Simulation summary

With SevenNet-0 (machine-learned potential), we obtain for ScNaF4 (space group R-3m) (remark: without LO-TO splitting) a maximum zone-center phonon frequency (no LO-TO splitting) of 455 cm^-1.
Calculations on Cu1 La1 S4 Y1 (space group I4mm) with PET-MAD-S 1.6 (machine-learned potential) (remark: without LO-TO splitting) yield a maximum zone-center phonon frequency (no LO-TO splitting) of 396 cm^-1.
Calculations on ordered GaAs<sub>0.875</sub>P<sub>0.125</sub> (space group P3m1) with PET-MAD-S 1.6+D3(BJ) (machine-learned potential) (remark: without LO-TO splitting) yield a maximum zone-center phonon frequency (no LO-TO splitting) of 361 cm^-1.
Calculations on AgPd2AuSn2 (space group P3m1) with MACE-MPA-0 (machine-learned potential) (remark: without LO-TO splitting) yield a maximum zone-center phonon frequency (no LO-TO splitting) of 141 cm^-1.
With PBE, we obtain for Al2 Ir1 Pt1 (space group P4/mmm) ((001)-plane biaxial strain: +1%) (remark: without LO-TO splitting) a maximum zone-center phonon frequency (no LO-TO splitting) of 380 cm^-1.
Calculations on NaCl-type cerium monoxide ((111)-plane biaxial strain: -0.5%) with PBEsol (remark: without LO-TO splitting) yield a maximum zone-center phonon frequency (no LO-TO splitting) of 381 cm^-1.
Calculations on rutile SnO2 (space group P42/mnm) (+0.75% uniaxial strain along [001]) with CHGNet 0.3.0+D3(BJ) (machine-learned potential) (remark: without LO-TO splitting) yield a maximum zone-center phonon frequency (no LO-TO splitting) of 656 cm^-1. In the lab, unstrained SnO2 (rutile, P42/mnm) shows a highest zone-centre phonon of 776 cm⁻¹ (single crystal, B2g, Raman).
With PBEsol, we obtain for WO3 (space group Pm-3m) (-1.5% biaxial strain in the (001) plane) (remark: without LO-TO splitting) a maximum zone-center phonon frequency (no LO-TO splitting) of 639 cm^-1.
With PET-MAD-S 1.6 (machine-learned potential), we obtain for Br2 Cl4 Cs2 Ge1 Sn1 (space group I4/mmm) (remark: without LO-TO splitting) a maximum zone-center phonon frequency (no LO-TO splitting) of 243 cm^-1.
Calculations on Fe5 Ni3 (space group Cmmm) with SevenNet-l3i5 (machine-learned potential) (remark: without LO-TO splitting) yield a maximum zone-center phonon frequency (no LO-TO splitting) of 275 cm^-1.
With PBE, we obtain for Br1 Cl1 Li1 Na1 (space group R3m) ((0001)-plane biaxial strain: -1.5%) (remark: without LO-TO splitting) a maximum zone-center phonon frequency (no LO-TO splitting) of 296 cm^-1.
Calculations on Hg1 S1 Se1 Zn1 (space group P3m1) ((0001)-plane biaxial strain: -0.8%) with Stillinger-Weber (force field) (remark: without LO-TO splitting) yield a maximum zone-center phonon frequency (no LO-TO splitting) of 428 cm^-1.
Calculations on an isolated sheet of S4 Sn1 Zr1 with PBEsol (remark: without LO-TO splitting) yield a maximum zone-center phonon frequency (no LO-TO splitting) of 350 cm^-1.
With LDA, we obtain for ordered W<sub>0.5</sub>Mo<sub>0.5</sub>O<sub>2</sub> (space group P-6m2) (ε = +1% along [1-100], all other strain components zero) (remark: without LO-TO splitting) a maximum zone-center phonon frequency (no LO-TO splitting) of 738 cm^-1.
Calculations on Ga1 In3 Se3 Te1 (space group P3m1) (at 1 GPa) with PET-OMat-S+D3(BJ) (machine-learned potential) (remark: without LO-TO splitting) yield a maximum zone-center phonon frequency (no LO-TO splitting) of 250 cm^-1.
With r2SCAN, we obtain for Al1 As2 Cu1 Pb1 (space group Pmmm) (remark: without LO-TO splitting) a maximum zone-center phonon frequency (no LO-TO splitting) of 259 cm^-1.
With GFN1-xTB (tight binding), we obtain for ordered Al<sub>0.5</sub>Ga<sub>0.5</sub>P (space group P-4m2) (ε_[110] = -2.25%, uniaxial) (remark: without LO-TO splitting) a maximum zone-center phonon frequency (no LO-TO splitting) of 374 cm^-1.
Calculations on Ag1 Ga1 Y2 (space group P4/mmm) with PBE (remark: without LO-TO splitting) yield a maximum zone-center phonon frequency (no LO-TO splitting) of 146 cm^-1.
Calculations on zinc-blende indium monoarsenide (space group F-43m) ((110)-plane biaxial strain: +3%) with PBE+D3(BJ) (remark: without LO-TO splitting) yield a maximum zone-center phonon frequency (no LO-TO splitting) of 201 cm^-1. Experiment gives unstrained InAs (F-43m) a highest zone-centre phonon of 215 cm⁻¹ (polycrystal, far-infrared reflectivity).
Calculations on Co1 Ge2 Pd3 Si2 (space group Pm) with MACE-MPA-0 (machine-learned potential) (remark: without LO-TO splitting) yield a maximum zone-center phonon frequency (no LO-TO splitting) of 303 cm^-1.
With PBEsol, we obtain for Ga1 N2 Y1 (space group P4/mmm) (remark: without LO-TO splitting) a maximum zone-center phonon frequency (no LO-TO splitting) of 541 cm^-1.
With SevenNet-0 (machine-learned potential), we obtain for F3 N3 Sc4 (space group C2) (remark: without LO-TO splitting) a maximum zone-center phonon frequency (no LO-TO splitting) of 641 cm^-1.
Calculations on RbVCl3 (space group P63/mmc) (+2.25% biaxial strain in the (0001) plane) with PBE (remark: doubtful: the run may have ended in a false, metastable or unconverged electronic or spin state; without LO-TO splitting) yield a maximum zone-center phonon frequency (no LO-TO splitting) of 475 cm^-1.
With r2SCAN, we obtain for hcp Co (space group P63/mmc) (remark: doubtful: the result may have an error that comes from the set-up or the analysis; without LO-TO splitting) a maximum zone-center phonon frequency (no LO-TO splitting) of 120 cm^-1.
With MACE-MPA-0 (machine-learned potential), we obtain for Cu1 O6 Sn2 Zn1 (space group R3) (remark: without LO-TO splitting) a maximum zone-center phonon frequency (no LO-TO splitting) of 558 cm^-1.
Calculations on cubic perovskite BaMoO<sub>3</sub> ((110)-plane biaxial strain: +2%) with PBEsol (remark: without LO-TO splitting) yield a maximum zone-center phonon frequency (no LO-TO splitting) of 552 cm^-1.
With optB88-vdW, we obtain for WSSe (space group P-3m1) (+2.4% uniaxial strain along [1-100]) (remark: without LO-TO splitting) a maximum zone-center phonon frequency (no LO-TO splitting) of 402 cm^-1. Experiment gives WSSe (Janus 2H-type monolayer, P3m1) a highest zone-centre phonon of 423 cm⁻¹ (monolayer, 10 K, Raman).
Calculations on Ge1 O4 Ti1 (space group P-42<sub>1</sub>m) with PBEsol (remark: without LO-TO splitting) yield a maximum zone-center phonon frequency (no LO-TO splitting) of 800 cm^-1.
With MACE-MPA-0 (machine-learned potential), we obtain for Ag1 Br2 H1 Mg1 (space group P2/m) (remark: without LO-TO splitting) a maximum zone-center phonon frequency (no LO-TO splitting) of 1403 cm^-1.
Calculations on Sb2 Sn2 Sr1 (space group P-3m1) with SevenNet-l3i5 (machine-learned potential) (remark: without LO-TO splitting) yield a maximum zone-center phonon frequency (no LO-TO splitting) of 124 cm^-1.
Calculations on ordered Sn<sub>0.5</sub>Ge<sub>0.5</sub>O (space group P4/nmm) ((001)-plane biaxial strain: +1.5%) with LDA (remark: without LO-TO splitting) yield a maximum zone-center phonon frequency (no LO-TO splitting) of 535 cm^-1.
Calculations on Sc2InAlN4 (space group I-4m2) with PET-MAD-S 1.6 (machine-learned potential) (remark: without LO-TO splitting) yield a maximum zone-center phonon frequency (no LO-TO splitting) of 624 cm^-1.